Measurements on LuVO4 (I41/amd) find a band gap of 3.8 eV (single crystal). HSE06 predicts that zircon-type lutetium orthovanadate (I4₁/amd, tetragonal) has a calculated energy band gap of 4.44 eV.
CAM-B3LYP predicts that CdSiAsP (I212121) (1 + 1 superlattice) has a calculated energy band gap of 4.47 eV.
LDA predicts that AgCuTh₂AsPO₂ (Pmm2, orthorhombic) (superlattice with a 1 + 1 repeat) has a calculated energy band gap of 0.00 eV.
HSE06 predicts that RbAlBiH (R3m) has a calculated energy band gap of 1.27 eV.
HSE06 gives SnAg₂P₂ (P-3m1, trigonal) a calculated energy band gap of 0.00 eV.
r2SCAN predicts that RuVTa₂ (P4/mmm, tetragonal) has a calculated energy band gap of 0.00 eV.
Measurements on Zr0.5Ti0.5O2 (alloy, Pbcn) find a band gap of 3.65 eV (diffuse reflectance at room temperature). RS-DDH gives ordered Zr₀.₅Ti₀.₅O₂ (Pmma, orthorhombic) (superlattice with a 2 + 2 repeat) a calculated energy band gap of 3.81 eV.
As measured, SnV3 (Pm-3n) has a band gap of 0 eV (a metal, no gap). HSE06 predicts that A15 SnV₃ has a calculated energy band gap of 0.00 eV.